formula & symmetry & case & functional & calculated smallest direct gap [eV] & measured \\
\hline
MgZnO2 & Pmn21 & (100) surface, 4.9 Å film & HSE06@PBE & 4.019 & MgZnO2 (alloy, P63mc): band gap = 4.5 eV (film) \\
trigonal BiTeI & P3m1 & - & PBEsol+D3(BJ) & 1.224 & BiTeI (P-3m1): band gap = 0.38 eV \\
tetragonal BiOBr & P4/nmm & - & rVV10 & 2.195 & smallest direct gap = 3.0 eV (293 K, optical absorption) \\
chalcopyrite CuAlSe₂ & - & - & r2SCAN0 & 3.086 & band gap = 2.6 eV \\
(111)-oriented vacancy-ordered double perovskite Cs₂PbCl₆ surface & - & 12.5 Å film & RPBE+D3(BJ) & 1.596 & - \\
(001)-oriented orthorhombic LaScO₃ surface & Pnma & 5.6 Å film & PBEsol & 3.477 & bulk LaScO3 (Pnma): band gap = 6.0 eV (onset of optical conductivity) \\
(100)-oriented tetragonal Cd₂SeTe surface & P4/nmm & 4.2 Å film & r2SCAN & 0.972 & - \\
(10-10)-oriented wurtzite ZnS surface & - & 9.8 Å film & HSE06@PBE & 3.509 & bulk ZnS (2H, P63mc): band gap = 3.91 eV (2 K, gap at Gamma) \\
tetragonal PbSnO₂ & I-4m2 & two-dimensional crystal, 2 layers & HSE06 & 2.072 & - \\
monoclinic Pb₅SnO₆ & Pm & two-dimensional crystal, 2 layers & PBE0@PBE & 3.325 & - \\
Cu2O & Pn-3m & (111) surface, 7.5 Å film & HSE03 & 1.662 & bulk Cu2O (Pn-3m): band gap = 2.17 eV (0 K) \\
(11-20)-oriented trigonal CSi₃ surface & P3m1 & 8.4 Å film & LDA & 0.497 & - \\
monoclinic SnPtSe₄ & C2/m & two-dimensional crystal, 2 layers & PBE+D3(BJ) & 0.732 & - \\
(11-20)-oriented trigonal HgZnBiBr surface & P3m1 & 9.4 Å film & PBE+D3(BJ) & 0.487 & - \\
hexagonal BaS & P6₃/mmc & - & HSE06@PBE & 3.388 & BaS (NaCl structure, Fm-3m): smallest direct gap = 3.94 eV (2 K, at X) \\
β-Y2Si2O7 & C2/m & (110) surface, 5.4 Å film & HSE06@PBE & 5.468 & - \\
(100)-oriented orthorhombic Al₅P₃As₂ surface & Imm2 & 5.9 Å film & HSE06@PBE & 1.192 & - \\
(100)-oriented orthorhombic GaAlAs₂ surface & Pmn2₁ & 12.2 Å film & LDA & 0.958 & - \\
(001)-oriented cristobalite SiO₂ surface & P4₁2₁2 & 6.9 Å film & HSE06@PBE & 5.601 & bulk SiO2 (P42/mnm): optical gap = 8.75 eV (single crystal, 290 K, optical absorption threshold) \\
(100)-oriented orthorhombic InGaSTe surface & Pmn2₁ & 4.1 Å film & LDA & 0.842 & - \\
zinc-blende GaAs & F-43m & (110) surface, 18.3 Å film & PBEsol & 0.576 & bulk GaAs (zincblende, F-43m): band gap = 1.42 eV (298 K) \\
Si₃H & - & two-dimensional crystal & HSE06@PBE & 2.179 & - \\
Hf2TiS3Se3 & Cm & sheet, 2 layers & vdW-DF & 0.337 & - \\
(11-20)-oriented rhombohedral GaAl₃O₆ surface & R-3 & 7.3 Å film & PBE0@PBE & 5.567 & GaAl3O6 (alloy, R-3c): band gap = 7.88 eV (film, XPS energy-loss onset) \\